{"formula": "monoclinic Fe2Zn", "sg": "C2/m, No. 12", "xc": "r2SCAN", "bulk elastic modulus [GPa]": 139}
{"formula": "tetragonal YUO4", "sg": "I4_1/amd, No. 141", "xc": "r2SCAN", "bulk elastic modulus [GPa]": 207}
{"formula": "tetragonal Rb2Ba22Si8O39", "sg": "P4/m, No. 83", "xc": "r2SCAN", "bulk elastic modulus [GPa]": 77}
{"formula": "SiOTe", "sg": "P21/c", "xc": "r²SCAN+rVV10", "bulk elastic modulus [GPa]": 14}
{"formula": "orthorhombic CdInBr3", "sg": "Pnma, No. 62", "xc": "r²SCAN+rVV10", "bulk elastic modulus [GPa]": 22}
{"formula": "NaZnN", "sg": "I4/mmm", "xc": "r²SCAN+rVV10", "bulk elastic modulus [GPa]": 47}
{"formula": "tetragonal ordered In0.2Al0.8N", "sg": "I-4, No. 82", "xc": "r2SCAN", "bulk elastic modulus [GPa]": 194}
{"formula": "rhombohedral Tl3Sb3O11", "sg": "R-3, No. 148", "xc": "r2SCAN", "bulk elastic modulus [GPa]": 123}
{"formula": "3R beta-In2Se3", "xc": "r²SCAN+rVV10", "bulk elastic modulus [GPa]": 37, "measured": "In2Se3 (beta' (monoclinic, layered), C2/m): bulk modulus 41.7 GPa (powder, synchrotron XRD in diamond anvil cell)"}
{"formula": "Nb8AlSb5", "sg": "I422", "xc": "r2SCAN", "bulk elastic modulus [GPa]": 129}
{"formula": "orthorhombic Ti11OsO24", "sg": "C222, No. 21", "xc": "r²SCAN+U", "bulk elastic modulus [GPa]": 194}
{"formula": "MgBeH4", "sg": "Pnma", "xc": "r2SCAN", "bulk elastic modulus [GPa]": 37}